Calculated properties

HSEsol predicts that ordered MnSe0.5Te0.5 (R3m, rhombohedral) (spins alternating (0001) planes) has a total magnetic moment per atom of 0.0 Bohr magnetons per atom. LDA gives zinc-blende gallium arsenide (F-43m, cubic) (+1.5% uniaxial strain along [110]) (remark: without LO-TO splitting) a top zone-centre optical mode of 273 1/cm. Measurements on unstrained GaAs (F-43m) find a highest zone-centre phonon of 268.2 cm⁻¹ (far-infrared ellipsometry). PET-OMat-S (machine-learned potential) gives Ti2Zr2Si3Ge (Pm, monoclinic) a formation energy per atom of -0.8 eV per atom. PET-OMat-S (machine-learned potential) gives Ni3PtMn3Fe (P-4m2, tetragonal) a lowest zone-centre optic mode frequency (negative when imaginary) of 98.83 1/cm.